With TASK, we obtain for K2NiF4-type Sr₂SnO₄ (I4/mmm, no. 139) (P = 3 GPa) an onset of strong absorption (10 per μm) of 6.115 eV, a reflectance at 589 nm of 7.827 %, a refractive index at 589 nm of 1.777, an extinction coefficient at 589 nm of 0.000, a refractive index at 193 nm of 2.118 and an extinction coefficient at 193 nm of 0.196.
With MACE-MPA-0 (machine-learned potential), we obtain for PdAuSb₂ (P3̄m1, no. 164) (remark: without LO-TO splitting) a top optical phonon of 150 cm⁻¹.
With r2SCAN+D3(BJ), we obtain for C₁₀H₆F₂AuI₄N₂ (P1̄, no. 2) a volume of 17 Å³ per atom.
With PBEsol, we obtain for AuGeBi (P3m1, no. 156) an energy of formation of 0.0 eV per atom.
Calculations on Pd₂PtC₂ (C2, no. 5) with PBEsol yield a volume of 12 Å³ per atom.
Calculations on C₁₆H₁₀O₄S₁₀ (P1̄, no. 2) (P = 1 GPa) with PET-MAD-S 1.6+D3(BJ) (machine-learned potential) (remark: without LO-TO splitting) yield a top optical phonon of 3192 cm⁻¹.
With mBEEF, we obtain for L12 Fe3Pt (Pm-3m) (spins parallel) a net moment of 2.3 μB per atom. Measurements on Fe0.75Pt0.25 (Pm-3m) find a saturation moment per atom of 2.15 μB.
With PBEsol, we obtain for Hf4CO (I41md) a density of states within about 0.4 eV of the Fermi level of 0.413 states/eV per atom.
With optPBE-vdW, we obtain for SrCa2Te3 (C2/m) (Immm order) a volume of 35 Å³ per atom.
Calculations on CH₄N₂Se (P4̄2₁m, no. 113) with HSE06+D3 yield a theoretical band gap of 4.5 eV.
With r2SCANh, we obtain for C₆F₁₅P (R3̄, no. 148) (P = 6 GPa) a theoretical smallest direct gap of 5.881 eV.
With HSE06, we obtain for Cu₇Al (Fm3̄m, no. 225) an energy of formation of -0.1 eV per atom.
With HSE06, we obtain for Ti₆Y₂N (P3̄m1, no. 164) (P = 1.5 GPa) a volume of 18 Å³ per atom.
With TM, we obtain for Mg₆MnAs₂ (P6̄2m, no. 189) a net moment of 0.4 μB per atom.
Calculations on CH₃SiNO (Pnma, no. 62) with r2SCAN+D3(BJ) yield a hole mass (harmonic mean over directions) of 2.614 m_e.
With HSE06, we obtain for Ba₂ScBiSn₂O₉ (Cmmm, no. 65) a theoretical smallest direct gap of 3.701 eV and a median energy of the optical transitions of 8.315 eV.
With v2-sregTM, we obtain for ordered Ta₀.₅Nb₀.₅VSe₃ (R3, no. 146) a density of states within about 0.2 eV of the Fermi level of 0.685 states/eV per atom, a spin polarisation near the Fermi level of 6.50 % and a largest spin moment on one atom of 1.785 μB.
Calculations on V₈Re (I4/mmm, no. 139) with PBEsol yield a density of states within about 0.2 eV of the Fermi level of 1.339 states/eV per atom, a shear modulus (Hill average) of 63.11 GPa, a Young's modulus (Hill average) of 172.7 GPa, an elastic constant C11 of 342.3 GPa, an elastic constant C12 of 154.3 GPa and an elastic constant C13 of 154.3 GPa.
With PBEsol, we obtain for SrV₁₀O₁₅ (Cmce, no. 64) (+2% axial strain in the [010] direction) (remark: without LO-TO splitting) a top optical phonon of 717 cm⁻¹.
With SCAN0, we obtain for SrRuTeO6 (P-31c) a largest spin moment on one atom of 1.614 μB.
With SevenNet-0 (machine-learned potential), we obtain for Sr₂Cu₂BiSb (P4̄m2, no. 115) (remark: without LO-TO splitting) a top optical phonon of 124 cm⁻¹.
Calculations on VPd7 (I4/mmm) (+2% biaxial strain in the (110) plane) with MEAM (force field) yield a volume of 15 Å³ per atom.
With r2SCAN, we obtain for CsICl₆ (R3̄, no. 148) (-3% (0001) biaxial strain) an onset of strong absorption (10 per μm) of 2.700 eV, a reflectance at 589 nm of 19.95 %, a refractive index at 589 nm of 2.614, an extinction coefficient at 589 nm of 0.000, a refractive index at 193 nm of 0.888 and an extinction coefficient at 193 nm of 0.000.
With r2SCAN, we obtain for BiAlPAs (Cm, no. 8) a theoretical smallest direct gap of 0.880 eV.